Calculated properties

With PBE+D3(BJ), we obtain for MoReS2Se2 (space group P-6m2, #187) (-0.8% equibiaxial strain in (0001)) a V/N of 18 Å³/atom.
Calculations on trigonal Se with PBE+D3(BJ) yield a V/N of 24 Å³/atom. As measured, it has a volume of 26.10 Å³/atom (diffraction).
Calculations on Zr2NbV2Re (space group C2/m, #12) (-3% equibiaxial strain in (010)) with GGA-PBE yield a V/N of 17 Å³/atom.
With PET-OMat-S (machine-learned potential), we obtain for AgIn5Te8 (space group C2, #5) (1 GPa) a V/N of 35 Å³/atom.
Calculations on hexagonal Rb3Sb with MACE-MPA-0 (machine-learned potential) yield a V/N of 50 Å³/atom.
Calculations on GaAl3N4 (space group Cm) with MACE-MPA-0 (machine-learned potential) yield a V/N of 11 Å³/atom.
Calculations on Nb2SC MAX phase with MACE-MPA-0 (machine-learned potential) yield a V/N of 14 Å³/atom.
With PET-MAD-S 1.6 (machine-learned potential), we obtain for LuTiO3Cl (space group C2/m) a V/N of 14 Å³/atom.
Calculations on Li4Mg (space group C2/m, #12) (+1.5% equibiaxial strain in (001)) with MEAM (force field) yield a V/N of 22 Å³/atom.
With MACE-MPA-0 (machine-learned potential), we obtain for AuCo2AlO4 (space group C2/m) (remark: doubtful: it relaxed to a cell whose proportions differ from the given one's by over 8%) a V/N of 12 Å³/atom.
Calculations on CoNiTi2O6 (space group R3, #146) (+0.5% strain applied along the [0001] axis) with GGA-PBEsol yield a V/N of 10 Å³/atom.
With MACE-MPA-0 (machine-learned potential), we obtain for BaCaHf2O6 (space group Imm2, #44) a V/N of 14 Å³/atom.
Calculations on Pb2STe (space group P4/mmm, #123) with MACE-MPA-0 (machine-learned potential) yield a V/N of 32 Å³/atom.
With DFT-LDA, we obtain for Na2Hg2CTe (space group P-6m2, #187) a V/N of 23 Å³/atom.
With CHGNet 0.3.0 (machine-learned potential), we obtain for VTa2NbO8 (space group Cmmm, #65) a V/N of 12 Å³/atom.
Calculations on Ge3Si7 (space group R3m, #160) (-0.8% equibiaxial strain in (010)) with GFN1-xTB (tight binding) yield a V/N of 22 Å³/atom.